compound; symmetry; experiment; functional; remark; maximum zone-center phonon frequency (no LO-TO splitting) [cm^-1]
tetragonal GaAl₂N₃; I4̄m2, tetragonal; -; DFT (PBEsol); without LO-TO splitting; 766
2H-WSe2; P63/mmc; highest zone-centre phonon = 310 cm⁻¹ (resonant Raman scattering); rev-vdW-DF2; without LO-TO splitting; 300
tetragonal La₂FeAlO₆; P4/mmm, tetragonal; -; MACE-MPA-0 (machine-learned potential); without LO-TO splitting; 592
TiW6; Fmmm; -; EAM (force field); without LO-TO splitting; 272